Calculated properties

1. Pb3Zn2S5 (Cm), Br substituting for S (site 3 of 5), 1 in 15: WC calculated widest gap near the Fermi level 0.660 eV, calculated gap between filled and empty levels 0.000 eV
2. In<sub>4</sub>Al<sub>3</sub>Sb<sub>7</sub> (Cm): HSE06 hybrid DFT calculated widest gap near the Fermi level 0.875 eV, calculated gap between filled and empty levels 0.875 eV
3. LiNbO3-type LiTaO<sub>3</sub>: DD-RSH-CAM calculated widest gap near the Fermi level 6.191 eV, calculated gap between filled and empty levels 6.191 eV; vs lab value: band gap = 4.71 eV (UV absorption edge)
4. MgHg<sub>4</sub>Zn<sub>3</sub>S<sub>8</sub> (P3m1), neutral Zn antisite on the Hg site (site 2 of 4), 48-atom cell: HSE06 hybrid DFT calculated widest gap near the Fermi level 1.479 eV, calculated gap between filled and empty levels 1.479 eV
5. Fr<sub>4</sub>IrO<sub>4</sub> (C2/m), neutral vacant Fr site (6-fold site), 36-atom cell: HSE06 hybrid DFT (remark: not the ground state; doubtful) calculated widest gap near the Fermi level 1.501 eV, net spin moment of the cell 11 μB
6. H2Ti6O13 (C2/m), neutral Ti vacancy (site 2 of 3), 42-atom cell: SOGGA11-X (remark: doubtful: a hybrid seldom loses a moment, so this one has probably kept a false state from its start) calculated widest gap near the Fermi level 4.022 eV, calculated gap between filled and empty levels 4.022 eV, net spin moment of the cell 0.000 μB, largest spin moment on one atom 0.730 μB
7. InAl<sub>5</sub>As<sub>6</sub> (C2): TASK calculated widest gap near the Fermi level 2.464 eV, calculated gap between filled and empty levels 2.464 eV
8. PdS (P4<sub>2</sub>/mmc): ωB97X calculated widest gap near the Fermi level 5.270 eV, calculated gap between filled and empty levels 5.270 eV; vs lab value: PdS (P42/m): optical gap = 1.6 eV (at an unstated temperature)
9. CsY2F7 (Cmmm), Cl substituting for F (site 2 of 3), 1 in 21: HISS calculated widest gap near the Fermi level 8.827 eV, calculated gap between filled and empty levels 8.827 eV
10. SiBiTe<sub>3</sub>, neutral Si antisite on the Bi site in a sheet, 30-atom cell: HSE06+SOC calculated widest gap near the Fermi level 0.334 eV, largest spin moment on one atom 0.138 μB, largest orbital moment on one atom, in size 0.002 μB
11. Sr2CaMoO6 (P21/c), Ag substituting for Ca, 1 in 4: AM05 calculated widest gap near the Fermi level 1.249 eV, calculated gap between filled and empty levels 0.000 eV; vs lab value: undoped Sr2CaMoO6 (P21/c): optical gap = 2.7 eV (at room temperature, from the onset of optical absorption)
12. trirutile-type NiTa<sub>2</sub>O<sub>6</sub>: B3LYP calculated widest gap near the Fermi level 4.430 eV, calculated gap between filled and empty levels 4.430 eV, largest spin moment on one atom 1.727 μB; vs lab value: ordered moment = 1.93 μB (tri-rutile, for Ni, 2 K, neutron powder diffraction)
13. Zn<sub>2</sub>In<sub>2</sub>O<sub>5</sub> (R3m): HSE06 hybrid DFT calculated widest gap near the Fermi level 2.476 eV, calculated gap between filled and empty levels 2.476 eV; vs lab value: Zn2In2O5 (phase not stated): band gap = 2.9 eV (3.6e+20 carriers per cm³)
14. Ga5AlP2As4 (Pmm2), Ge substituting for Ga (site 4 of 5), 1 in 10: TPSS calculated widest gap near the Fermi level 0.681 eV, calculated gap between filled and empty levels 0.000 eV
15. Cu<sub>2</sub>CdSnS<sub>2</sub>Se<sub>2</sub> (Fmm2), I substitutional on Se, 1 in 8: HSE06 hybrid DFT calculated widest gap near the Fermi level 0.609 eV, calculated gap between filled and empty levels 0.000 eV
16. perovskite ZnGeO<sub>3</sub> (Pnma), Fe substitutional on Zn, 1 in 8: HISS (remark: doubtful) calculated widest gap near the Fermi level 2.927 eV
17. K2SnSe3 (P-1): HSE06 hybrid DFT calculated widest gap near the Fermi level 2.671 eV, calculated gap between filled and empty levels 2.671 eV
18. Ag<sub>3</sub>PSe<sub>4</sub> (P-43n): HSE06 hybrid DFT calculated widest gap near the Fermi level 0.971 eV, calculated gap between filled and empty levels 0.971 eV
19. Hf<sub>2</sub>GeSiO<sub>8</sub> (C2): HSE06@PBE calculated widest gap near the Fermi level 6.574 eV, calculated gap between filled and empty levels 6.574 eV
20. CoPS (P213), O substituting for S, 1 in 8: DD-RSH-CAM calculated widest gap near the Fermi level 2.227 eV, calculated gap between filled and empty levels 2.227 eV; vs lab value: undoped CoPS (pyrite-type derivative, tetragonal): band gap = 0.4 eV (298 K)
21. Mg<sub>3</sub>CdS<sub>4</sub> (P-43m), Ga substitutional on Cd, 1 in 8: TASK calculated widest gap near the Fermi level 3.235 eV, calculated gap between filled and empty levels 0.704 eV
22. AlB4N5 (I-4), Hg substituting for Al, 1 in 4: mBJ calculated widest gap near the Fermi level 4.369 eV, calculated gap between filled and empty levels 0.000 eV
23. ferroelectric RbH<sub>2</sub>PO<sub>4</sub> (Fdd2), S substitutional on O (next to 1 H and 1 P), 1 in 16: DD-r²SCANH calculated widest gap near the Fermi level 8.135 eV, calculated gap between filled and empty levels 8.135 eV
24. TaCl3Br (Immm), neutral Cl vacancy (1-fold site), 30-atom cell: r²SCAN+D3(BJ) calculated widest gap near the Fermi level 1.196 eV, calculated gap between filled and empty levels 0.299 eV